Task: estimate the N12 result for substitutional Bi on the Po site (6-fold site) in RaPo3 [P4/mbm, No. 127] (1 in every 24 substituted).
Answer: calculated widest gap near the Fermi level 0.243 eV and calculated gap between filled and empty levels 0.000 eV

Q: What does r²SCAN give for Fe3N2 (001) [Pnma, No. 62] (d_slab = 16.5 Å)?
A: The mean distance to the nearest neighbour is 1.993 Å, the distance between the film's outermost nuclei is 15.42 Å and the shortest distance between two atoms is 1.864 Å.

Task: estimate the r2SCAN+D3(BJ) result for V2AlN (11-20) [P6_3/mmc, No. 194] (d_slab = 7.1 Å).
Answer: work function 3.77 eV

Q: What does DD-r2SCANH give for P substituting for O in MoOCl4 [I4] (1 in 4) (remark: doubtful: the cell's symmetry or starting geometry may have kept it from a lower structure)?
A: The calculated gap between filled and empty levels is 0.000 eV.

Q: What does r²SCAN give for substitutional Cu on the Si site in Ba2Ga3Si [Fmmm, No. 69] (1 in every 4 substituted)?
A: The lattice constant a is 8.678 Å, the lattice constant b is 10.23 Å, the lattice constant c is 15.12 Å, the mean distance from the doped site to its 3 nearest neighbours is 2.478 Å and the change in volume per atom is 0.340 %.

Q: What does r²SCAN give for a (10-10) film of Ba5Ca (about 13 Å thick ({11-20} on the underlying hexagonal axes), with La for the outermost Ba)?
A: The density of states within about 0.2 eV of the Fermi level is 1.589 states/eV per atom.

Task: estimate the DD-RSH-CAM result for H2HgNBr [Pmma, No. 51].
Answer: calculated band gap 4.22 eV

Task: estimate the HSE06 result for Ag5Se (10-10) [P-62m, No. 189] (d_slab = 8.7 Å) (remark: doubtful: it includes the strain energy of another functional's geometry).
Answer: surface energy 0.56 J/m²

Q: What does r²SCAN give for YScCS (11-20) [P6_3mc, No. 186] (d_slab = 5.3 Å)?
A: The surface energy is 1.74 J/m².

Task: estimate the HISS result for neutral interstitial Ti in Zr2TiN [Immm, No. 71] (periodic cell with 36 atoms).
Answer: density of states within about 0.4 eV of the Fermi level 0.446 states/eV per atom

Task: estimate the HSE06 result for CsCl-type LaAg (110) [Pm-3m, No. 221] (d_slab = 8.0 Å).
Answer: calculated band gap 0.00 eV
In the lab, bulk LaAg (Pm-3m) shows a band gap of 0 eV (a metal, no gap).

Q: What does PBEsol give for CoPt3Ni4 [Cm, No. 8]?
A: The lattice constant a is 15.20 Å, the lattice constant b is 3.707 Å and the lattice constant c is 3.590 Å.

Task: estimate the OFR2 result for a neutral C interstitial defect in ZrNbGe2Sb2 [P4mm, No. 99] (periodic cell with 24 atoms).
Answer: density of states within about 0.4 eV of the Fermi level 0.334 states/eV per atom

Q: What does vdW-DF-cx give for NiAs-type molybdenum mononitride [P6_3/mmc, No. 194]?
A: The density of states within about 0.4 eV of the Fermi level is 0.488 states/eV per atom.

Task: estimate the rev-vdW-DF2 result for InCu3Au4Sn4 (100) [C2/m, No. 12] (d_slab = 6.6 Å) (remark: doubtful).
Answer: density of states within about 0.2 eV of the Fermi level 0.354 states/eV per atom

Q: What does TM give for neutral Ag on the Cd site in CeAgCd2 [Fm-3m, No. 225] (periodic cell with 32 atoms)?
A: The density of states within about 0.4 eV of the Fermi level is 1.040 states/eV per atom, the spin polarisation near the Fermi level is 46.07 %, the net spin moment of the cell is 8.303 μB and the largest spin moment on one atom is 0.901 μB.

Q: What does MACE-MPA-0 (machine-learned potential) give for BaIrGaO6 [P312, No. 149]?
A: The volume is 15.6 Å³ per atom.

Q: What does LDA give for Sc3SeS2 (001) [Immm, No. 71] (d_slab = 11.1 Å) (remark: doubtful: it includes the strain energy of another functional's geometry)?
A: The surface energy is 1.45 J/m².

Task: estimate the MGGAC result for substitutional Fe on the Al site (site 1 of 2) in In4Al2P3As3 [P3m1, No. 156] (1 in every 8 substituted).
Answer: net spin moment of the cell 5 μB and largest spin moment on one atom 3.790 μB

Q: What does r2SCAN+D3(BJ) give for substitutional Sn on the Sb site (3-fold site) in Sb2AsSe2 [C2/m, No. 12] (1 in every 12 substituted)?
A: The lattice constant a is 11.12 Å, the lattice constant b is 4.048 Å, the lattice constant c is 12.83 Å, the mean distance from the doped site to its 3 nearest neighbours is 2.742 Å and the change in volume per atom is -0.340 %.

Task: estimate the BEEF-vdW result for K3NaP2O6F2 [P-3m1, No. 164].
Answer: calculated widest gap near the Fermi level 4.949 eV and calculated gap between filled and empty levels 4.949 eV

Task: estimate the r2SCAN+D3(BJ) result for substitutional S on the O site (site 1 of 4) in BaH2Cu3V2O10 [C2/m, No. 12] (1 in every 20 substituted) (remark: not the ground state).
Answer: substitution energy 2.60 eV

Q: What does WC give for Ba2CoReO6 [Fm-3m] (remark: not the ground state)?
A: The largest spin moment on one atom is 2.186 μB.

Q: What does r2SCAN+D3(BJ) give for a two-dimensional crystal of ScSb3Se4Te2 [Cm, No. 8] (thickness 1 layer) (remark: doubtful)?
A: The ionization energy is 5.81 eV.

Task: estimate the r2SCAN+rVV10 result for K3NiO2 (100) [P4_2/mnm, No. 136] (d_slab = 12.0 Å).
Answer: surface energy 0.68 J/m²

Q: What does HSE12 give for GaGeSb [R-3m, No. 166]?
A: The calculated band gap is 0.00 eV.

Q: What does PBEsol give for a neutral O monovacancy (site 1 of 2) in Sr2AlNbO6 (strontium aluminum niobate) [I4/m, No. 87] (40-atom simulation cell, with respect to the elemental phases)?
A: The formation energy is 6.48 eV.

Task: estimate the HISS result for a neutral Pd monovacancy in Ba2Sr2Pd [P4/mmm, No. 123] (periodic cell with 30 atoms).
Answer: density of states within about 0.4 eV of the Fermi level 0.750 states/eV per atom

Task: estimate the r²SCAN result for Pd substituting for V in InVO4 [Cmcm] (1 in 6).
Answer: net spin moment of the cell 1 μB and largest spin moment on one atom 0.353 μB

Task: estimate the HSE06 result for a (100) film of Y2IrSi2 (about 13 Å thick (on the ordered crystal's own axes), with Sc for the outermost Y).
Answer: calculated band gap 0.00 eV

Task: estimate the HSE06 result for substitutional Sc on the Lu site in Lu2MoO6 [I-42m, No. 121] (1 in every 8 substituted).
Answer: calculated widest gap near the Fermi level 5.003 eV and calculated gap between filled and empty levels 5.003 eV

Task: estimate the HSE06 result for Co substituting for Ir (site 2 of 3) in Sc3Ir2Ni [P-3m1] (1 in 12).
Answer: density of states within about 0.4 eV of the Fermi level 0.394 states/eV per atom